Calculated properties

Within r2SCAN + spin-orbit coupling, Mg2FePd9 in P4/mmm is found to have a m_L(Fe) with spins along the a direction of 0.059 μB.
Within r2SCAN + spin-orbit coupling, VCo2Ga3 in P4/mmm is found to have a m_L(Co) with spins along the a direction of 0.048 μB.
LiCu3TiS4 in P-43m (at the r2SCAN geometry) was studied in G0W0 and the Bethe-Salpeter equation, for the lowest exciton, which may be dark or indirect (remark: estimated for the indirect exciton, with the direct one at 2.64 eV), where its calculated optical band gap equals 2.26 eV. In the lab, it shows a band gap of 2.23 eV (powder, diffuse reflectance).
A native vanadium interstitial in wolframite-type indium orthovanadate (under the most favorable growth conditions for the defect) was studied in r2SCAN with HSE06 band edges (remark: further charges may be stable), where its defect formation energy at mid-gap equals -2.04 eV.
the InP/AlAs0.25P0.3125Sb0.4375 heterojunction, strained to InP (001) was studied in HSE06 + spin-orbit coupling (remark: the electron barrier from the first layer into the second and hole barrier from the first layer into the second missed their lab checks), where its conduction band step from InP to AlAs0.25P0.3125Sb0.4375 equals 0.449 eV.
ZrOTe in P4/nmm was studied in r2SCAN + spin-orbit coupling (remark: The undoped crystal's own electrons and holes change the coefficient by 10 μV/K or more up to 10¹⁸ per cm³ at 600 K and up to 10¹⁹ at 900 K, and the second set's often at heavier doping and lower temperature too. Those values hang on the gap, and on giving electrons and holes the same relaxation time. r2SCAN usually makes a gap too narrow. HSE06 gives these bands a gap of 1.04 eV), where its intrinsic a-axis thermopower at 300 K equals 490 μV K⁻¹ and its Seebeck coefficient along c at zero doping and T = 300 K equals 70 μV K⁻¹.
The 193Ir Mössbauer effect in TiIrPtZn in I-4m2 was studied in r²SCAN, where its Ir quadrupole splitting equals 1.65 mm/s, its main component V_zz of the EFG tensor at Ir equals 10.7 ×10²¹ V/m² and its iridium electric field gradient (EFG) asymmetry parameter equals 0.00.
Within r²SCAN, the 197Au Mössbauer effect in Ba8Pt2AuIn in P2/m is found to have an Au quadrupole splitting of -1.61 mm/s, a main component V_zz of the EFG tensor at Au of -14.0 ×10²¹ V/m² and a gold electric field gradient (EFG) asymmetry parameter of 0.70.
Within r2SCAN + spin-orbit coupling, ScCrP in P-62m is found to have a magnetic anisotropy energy density of 0.028 MJ/m³ and a magnetic anisotropy ΔE of 0.0078 meV per magnetic atom.
Ag2CrF6 in P42/mnm was studied in r²SCAN, where its spin-wave stiffness equals 330 meV Å² and its A_exch equals 2.1 pJ/m.
Interstitial Co in amorphous ZnSnO3 (mean over sites) was studied in HSE06 (remark: this method failed its lab check; a learned potential made the glass), where its triple donor level (3+/2+) above E_v equals 0.96 eV and its triple donor level (3+/2+) below E_c equals 1.54 eV.
a tetragonal NbP(001)/trigonal Te(10-10) stack was studied in r2SCAN+rVV10 (remark: this method failed a lab check: work of separation), where its work per unit area to separate the interface into two free surfaces equals 1.60 J/m2.